{"formula": "CoNiGa2", "sg": "P4/mmm", "case": "3 + 3 superlattice", "xc": "hybrid DFT (HSE06)", "total magnetic moment per atom [μB per atom]": 0.23}
{"formula": "CrMoGe2O4", "sg": "R-3m", "case": "superlattice period 1 + 1", "xc": "DFT (PBEsol)", "total magnetic moment per atom [μB per atom]": 0.36}
{"formula": "CrMnO4", "sg": "Cmcm", "xc": "mTASK", "remark": "not the ground state", "total magnetic moment per atom [μB per atom]": 0.83, "expt.": "Mn0.5Cr0.5O2 (alloy, orthorhombically distorted rutile, CaCl2 type, Pnnm): saturation moment per atom = 0.107 μB"}
{"formula": "LaDyCo4B2C2", "sg": "Amm2", "case": "1 + 1 superlattice", "xc": "HSE12", "remark": "not the ground state", "total magnetic moment per atom [μB per atom]": 0.52}
{"formula": "ordered Hf0.5Ti0.5Br3", "sg": "P-31m", "xc": "rev-vdW-DF2", "remark": "doubtful: the k-mesh, or the interpolation on it, may be too coarse", "total magnetic moment per atom [μB per atom]": 0.07}
{"formula": "Fe3Si", "sg": "Pm-3n", "xc": "DFT (r2SCAN)", "total magnetic moment per atom [μB per atom]": 1.91, "expt.": "Fe3Si (Fm-3m): saturation moment per atom = 1.2 μB (saturation magnetization)"}
{"formula": "NbRuCoAl", "sg": "F-43m", "xc": "LDA+SOC", "total magnetic moment per atom [μB per atom]": 0.19}
{"formula": "CsGdSeS", "sg": "P2/c", "case": "superlattice period 2 + 2", "xc": "hybrid DFT (HSE06)", "total magnetic moment per atom [μB per atom]": 1.75}
{"formula": "Fe3Co4Cu", "sg": "P4/mmm", "xc": "DFT (PBEsol)", "total magnetic moment per atom [μB per atom]": 1.76}
{"formula": "Mn2SSe2", "case": "nanosheet, bilayer, parallel stacking, Se over S", "xc": "rVV10", "total magnetic moment per atom [μB per atom]": 1.54}
{"formula": "PrTiGe", "sg": "P4/nmm", "xc": "DFT (PBEsol)", "total magnetic moment per atom [μB per atom]": 0.81}
{"formula": "ZrMnZn3Cu", "sg": "R3m", "xc": "AM05", "total magnetic moment per atom [μB per atom]": 0.33}
{"formula": "ReWTe4", "sg": "P-6m2", "case": "superlattice period 1 + 1", "xc": "DFT (LDA)", "total magnetic moment per atom [μB per atom]": 0.00}
{"formula": "BaCo3Pb2", "sg": "P6/mmm", "xc": "LDA (VWN)", "remark": "doubtful", "total magnetic moment per atom [μB per atom]": 0.07}
{"formula": "FeNiZn4Cd2", "sg": "P4/mmm", "xc": "DFT (LDA)", "total magnetic moment per atom [μB per atom]": 0.25}
{"formula": "Pt2Pd2Fe3Co3", "sg": "Pmm2", "case": "superlattice period 1 + 1", "xc": "hybrid DFT (HSE06)", "total magnetic moment per atom [μB per atom]": 1.71}
{"formula": "wolframite-type MnMoO4", "sg": "P2/c", "xc": "SCAN+rVV10", "remark": "not the ground state", "total magnetic moment per atom [μB per atom]": 0.83}
{"formula": "Mn2Ir5Rh5", "sg": "Pmma", "case": "superlattice period 2 + 2", "xc": "DFT (PBEsol)", "total magnetic moment per atom [μB per atom]": 0.31}
{"formula": "Er2BiSe", "sg": "R-3m", "xc": "DFT (r2SCAN)", "remark": "doubtful: the cells may be in different spin or electronic states, so their differences needn't come from the stated change", "total magnetic moment per atom [μB per atom]": 1.34}
{"formula": "ErPS4", "sg": "I4_1/amd", "xc": "hybrid DFT (HSE06)", "total magnetic moment per atom [μB per atom]": 0.50}
{"formula": "Zr2Mn2Zn6CuHg", "sg": "R3m", "case": "superlattice period 2 + 2", "xc": "DFT (r2SCAN)", "total magnetic moment per atom [μB per atom]": 0.28}
{"formula": "FeRuNi2Au4", "sg": "P4mm", "case": "superlattice period 1 + 1", "xc": "v2-sregTM", "total magnetic moment per atom [μB per atom]": 0.49}
{"formula": "MnCrB2", "sg": "I-4m2", "case": "superlattice period 1 + 1", "xc": "HSE12", "total magnetic moment per atom [μB per atom]": 0.88}
{"formula": "Eu2Li2Te2HF", "sg": "P-4m2", "case": "superlattice period 1 + 1", "xc": "PBEsol0", "total magnetic moment per atom [μB per atom]": 1.75}